Computed values

DFT-PBEsol gives the (100) surface of Tl₂ZnGeSe₄ (I4̄2m) (4.0 Å film) a calculated E_gap of 0.86 eV.
r²SCAN+rVV10 predicts that As substituting for Te (site 6 of 7) in W4SeTe7 (Cm) (1 in 14) (remark: doubtful: the moment doesn't fit the electron count, so bands are partly filled on this k-mesh) has a total spin moment m_s of the cell of 0.750 μ_B and a largest on-site spin moment of 0.127 μ_B.
revPBE predicts that MgZnSiGeO₆ (R3) has a calculated largest energy gap near the Fermi level of 3.168 eV and a calculated energy of the lowest unoccupied state relative to the highest occupied state of 3.168 eV.
DFT-PBEsol gives a free-standing 2D crystal of W₂MoTeS₃Se₂ (remark: doubtful) an electron affinity (EA) of 3.45 eV.
Experiment gives MgS (Fm-3m) a volume of 17.61 Å³/atom (diffraction). PET-OMAD-S (machine-learned potential) predicts that rocksalt MgS has a V/N of 17.4 Å^3/atom.
revPBE predicts that the (001) surface of r-TiAl₂ (17.9 Å film) (remark: doubtful: it includes the strain energy of another functional's geometry) has a surface energy per unit area of 1.45 J/m^2.
DFT-PBEsol predicts that the (10-11) surface of Ba2P (R-3m) (3.9 Å film) has a surface energy per unit area of 0.42 J/m^2.
r²SCAN+D3(BJ) predicts that the neutral S vacancy (V(S)) (site 2 of 4) in WMoS₂Se₂ (Pm) (24-atom cell, from the pure elements) has a defect formation enthalpy ΔH_f of 3.64 eV.